Computed values

Formula  Symmetry  Case  Theory  Computed smallest direct gap [eV]  measured
c-BN(110)  -  5.1 Å thin film  non-SCC DFTB+LJ (tight binding)  4.832  BN (hexagonal layered, P63/mmc): smallest direct gap = 6.36 eV (film, 300 K, photocurrent excitation spectroscopy)
Al₂NP(112̄0)  P3m1, #156  6.9 Å thin film  PBEsol  1.509  -
layered hexagonal AlN  P63/mmc  (10-10) surface, 11.4 Å film  PBE0@PBE  3.768  AlN (F-43m): smallest direct gap = 5.93 eV (film, spectroscopic ellipsometry)
CuPt-ordered InGaAs2  R3m  (11-20) surface, 8.3 Å film  HSE06  1.730  bulk Ga0.5In0.5As (alloy, F-43m): band gap = 0.81 eV
sinoite (Si₂N₂O)  -  -  PBE0@PBE  7.095  -
ordered Sc₀.₆In₀.₄N(110)  C2/m, #12  9.1 Å thin film  PBE0+D3(BJ)  2.312  -
1T-HfS₂  -  2D sheet, 2-layer slab  HSE06@PBE  3.054  -
Hg3SeTe2  P3m1  (11-20) surface, 9.1 Å film  HSE06  1.241  -
Ga₃Te₂Se  Cm, #8  2D sheet, layer count 1  HSE06@PBE  2.075  Ga3Te2Se (alloy, C2/m): band gap = 1.78 eV (nanostructure, room-temperature photoluminescence)
wurtzite AlSb(112̄0)  -  4.4 Å thin film  PBE  1.558  bulk AlSb (F-43m): smallest direct gap = 2.22 eV (300 K, optical)
ordered Ga₀.₅Al₀.₅BN₂(112̄0)  P3m1, #156  4.3 Å thin film  HSE06@PBE  2.767  -
ordered AlP₀.₇₅As₀.₂₅(112̄0)  R3m, #160  9.8 Å thin film  HSE06  1.869  -